Calculated properties

According to DFT-r2SCAN, Hf5O12Ta [C2/m] (keeping the TaTi5O12 lattice) has a calculated band gap of 0.00 eV.

According to DFT-HSE06, BaF2 [P4/nmm] has a calculated band gap of 8.48 eV. In experiments on BaF2 (fluorite, Fm-3m), the band gap is 10.59 eV (low temperature).

At the DFT-PBEsol level, GeSe2 [I-42d] (ε_biax = -0.5% in the (110) plane) shows a calculated band gap of 1.33 eV. In experiments on unstrained GeSe2 (amorphous), the optical gap is 2.2 eV (optical absorption).

At the TPSSh level, LaY3Hf4O14 [R-3m] (-1% biaxial strain in the (0001) plane) shows a calculated band gap of 4.61 eV.

According to DSH, MgO3V [Cmcm] (ε_biax = -1% in the (010) plane) has a calculated band gap of 7.05 eV.

At the DFT-r2SCAN level, Bi2Si2O7 [Fd-3m] shows a calculated band gap of 3.11 eV.

At the DFT-HSE06 level, CaIrS6Sr2 [P2_1/c] shows a calculated band gap of 0.00 eV.

At the DFT-PBEsol level, CoNi2Ru5 [I4/mmm] (under 4 GPa) shows a calculated band gap of 0.00 eV.

According to DFT-r2SCAN, Ga2Lu6N [Fm-3m] has a calculated band gap of 0.00 eV.

According to SOGGA11-X, inverse perovskite OSnSr3 has a calculated band gap of 1.45 eV.

At the DD-PBE0 level, 1T-PtS2 (shear strain of +1.12% between the [1-100] and [0001] directions) shows a calculated band gap of 0.99 eV. Experiment gives unstrained PtS2 (P-3m1) a band gap of 0.95 eV.

At the HSE06+D3 level, AlGaS3 [Cmc2_1] (ε_biax = -2.25% in the (010) plane) shows a calculated band gap of 3.70 eV.

According to DFT-HSE06, As2Ga3P [P-3m1] (keeping the In3PAs2 lattice) has a calculated band gap of 0.00 eV.

At the DFT-r2SCAN level, ordered Zn0.75Cd0.25SiAs1.5Sb0.5 [P1] shows a calculated band gap of 0.95 eV.

At the HSE06+D3 level, ordered Ga0.875Al0.125Te0.125Se0.875 [P3m1] (+1% uniaxial deformation along [1-100], cell otherwise fixed) shows a calculated band gap of 1.48 eV.

According to DD-r²SCANH, Ba2InNbO6 [Fm-3m] has a calculated band gap of 5.88 eV.

At the mTASK level, Au3SbSr4 [I4/mmm] (ε_biax = +1% in the (001) plane) shows a calculated band gap of 0.00 eV.

According to DFT-r2SCAN, Cl2HgSSb2Se [Cm] (ε_biax = -2% in the (100) plane) (remark: doubtful: two programs disagree under PBEsol) has a calculated band gap of 1.08 eV.

At the HSE06+D3 level, C2Cl3N [Cmc2_1] (under 3 GPa) shows a calculated band gap of 5.74 eV.

At the HSE12 level, As2PbSn [R3m] shows a calculated band gap of 0.00 eV.

According to optB88-vdW, C10H6N4O4 [Fmmm] has a calculated band gap of 1.99 eV.

At the evGW0@r²SCAN level, Br2Cl2I2Rb2Te [C2/m] (-1.5% axial strain in the [010] direction) shows a calculated band gap of 3.55 eV.

According to HSE06+D3, He [Im-3m] has a calculated band gap of 20.46 eV.

At the vdW-DF level, AgGaO2 [Pna2_1] (shear strain of +1.8% between the [001] and [010] directions) shows a calculated band gap of 0.45 eV. Experiment gives unstrained AgGaO2 (Pna21) a band gap of 2.19 eV (powder).

At the AM05 level, CMgTi2 [R-3m] shows a calculated band gap of 0.00 eV.

At the DFT-HSE06 level, S4Sc4Si [Cc] (keeping the In4SiS4 lattice) (remark: doubtful: a control may not isolate what it is meant to, or may not be quite as described) shows a calculated band gap of 0.94 eV.

At the HSE06@PBE level, a nanosheet of Se2SnZn shows a calculated band gap of 2.03 eV.

According to PBE0-1/3, ordered Mg0.25Cd0.5Hg0.25S [I-42m] (+1.6% uniaxial deformation along [100], cell otherwise fixed) has a calculated band gap of 3.33 eV.

According to AM05, CuFe2Zr3 [Cmmm] has a calculated band gap of 0.00 eV.

At the rMGGAC level, ordered Zr2Te2.5S0.5 [C2/m] (ε_biax = +3% in the (010) plane) shows a calculated band gap of 0.00 eV.

At the DFT-HSE06 level, B3InN4 [Amm2] (ε_biax = +1.5% in the (010) plane) shows a calculated band gap of 2.04 eV.

According to LDA+SOC, L12 CoPt3 (-1% axial strain in the [001] direction) has a calculated band gap of 0.00 eV.